{"formula": "D03 TaW3", "xc": "r2SCAN", "E_f [eV atom⁻¹]": -0.1}
{"formula": "tungsten molybdenum nickel phosphide WMoNi2P4", "sg": "P-6m2, No. 187", "xc": "r2SCAN", "bulk elastic modulus [GPa]": 202}
{"formula": "Zr15Ge6C10", "sg": "P-3m1, No. 164", "xc": "r2SCAN", "shear modulus [GPa]": 111, "Young's modulus (Y) [GPa]": 272}
{"formula": "potassium manganese selenide K6MnSe4", "sg": "P63mc, No. 186", "xc": "r2SCAN+rVV10", "net magnetic moment μ [μB per atom]": 0.0}
{"formula": "Na2BeSiSe4", "sg": "C2/c, No. 15", "xc": "r2SCAN", "shear modulus [GPa]": 14, "Young's modulus (Y) [GPa]": 35}
{"formula": "zirconium tantalum nitride ZrTa2N", "sg": "P4/nmm, No. 129", "xc": "r2SCAN", "volume [A^3/atom]": 15}
{"formula": "Ni-Ir compound NiIr", "sg": "Pnma, No. 62", "xc": "r2SCAN", "density [g/cm³]": 16.51, "formation energy with respect to competing phases [meV atom⁻¹]": 75, "atomisation energy per atom [eV atom⁻¹]": 5.83, "density of states at the Fermi energy [per eV per atom]": 1.13}
{"formula": "copper rhenium oxide Cu2ReO5", "sg": "C2/m, No. 12", "xc": "r2SCAN", "density [g/cm³]": 6.01, "formation energy with respect to competing phases [meV atom⁻¹]": 75, "atomisation energy per atom [eV atom⁻¹]": 4.89, "density of states at the Fermi energy [per eV per atom]": 0.21}
{"formula": "Sc5Ta3N10", "sg": "C2/m", "xc": "r2SCAN", "E_f [eV atom⁻¹]": -1.7}
{"formula": "NaSr2Ni4Al2Si2", "sg": "P4/mmm, No. 123", "xc": "r2SCAN", "surface energy weighted by Wulff facet area fractions [J m-2]": 0.50, "area fraction of the dominant facet family in the Wulff shape [%]": 68, "flatness of the Wulff construction": 4.11, "elongation of the Wulff shape": 1, "sphericity (Wulff construction)": 0.67, "formation energy ΔEf for a 5 nm crystallite [eV atom⁻¹]": -0.400}
{"formula": "rubidium beryllium niobium telluride Rb4BeNb2Te8", "sg": "P-1, No. 2", "xc": "r2SCAN+rVV10", "density [g/cm³]": 4.44, "formation energy with respect to competing phases [meV atom⁻¹]": 60, "atomisation energy per atom [eV atom⁻¹]": 3.50}
{"formula": "sodium barium telluride Na2BaTe2", "sg": "P-3m1, No. 164", "xc": "HSE06", "calculated minimum direct band gap [eV]": 3.23, "calculated band-gap energy (incl. SOC) [eV]": 2.95}
{"formula": "LiBa2Sr2AgSc2HfO8Te2", "sg": "I-4m2, No. 119", "xc": "r2SCAN", "density [g/cm³]": 6.12, "formation energy with respect to competing phases [meV atom⁻¹]": 33, "atomisation energy per atom [eV atom⁻¹]": 5.78}
{"formula": "Ru-Ti-Al compound Ru2TiAl", "sg": "Pmma, No. 51", "xc": "r2SCAN", "density [g/cm³]": 8.31, "formation energy with respect to competing phases [meV atom⁻¹]": 15, "atomisation energy per atom [eV atom⁻¹]": 6.03, "density of states at the Fermi energy [per eV per atom]": 0.55}
{"formula": "Hf2BN", "sg": "P63/mmc, No. 194", "xc": "r2SCAN", "volume [A^3/atom]": 12}
{"formula": "Ru3IrTe6Se2", "sg": "R-3, No. 148", "xc": "r2SCAN", "shear modulus [GPa]": 85, "Young's modulus (Y) [GPa]": 209}
{"formula": "Rb2CdO2", "sg": "Pbcn", "xc": "r2SCAN+rVV10", "net magnetic moment μ [μB per atom]": 0.0}
{"formula": "Ag5Au2In5(SO4)12", "sg": "P2/m, No. 10", "xc": "HSE06", "E_f [eV atom⁻¹]": -1.2}
{"formula": "zirconium nickel antimonide Zr3Ni3Sb4", "sg": "I-43d, No. 220", "lab value": "volume = 18.60 Å³/atom (295 K, diffraction)", "xc": "r2SCAN", "volume [A^3/atom]": 19}
{"formula": "half-Heusler TaIrSn", "xc": "HSE06", "volume [A^3/atom]": 20}
{"formula": "Cr2VBO6", "sg": "P-1", "xc": "r2SCAN", "bulk elastic modulus [GPa]": 212}
{"formula": "K3Sc4Te8", "sg": "R-3m", "xc": "r2SCAN+rVV10", "bulk elastic modulus [GPa]": 30}
{"formula": "Mn-Fe-Sn compound Mn3Fe9Sn8", "sg": "R-3m, No. 166", "case": "(0001)-oriented surface", "xc": "r2SCAN", "surface energy per unit area [J m-2]": 0.9}
{"formula": "Hf6Ag2Hg4N3", "sg": "C2/m", "case": "(13-2) surface", "xc": "r2SCAN", "surface energy per unit area [J m-2]": 1.3}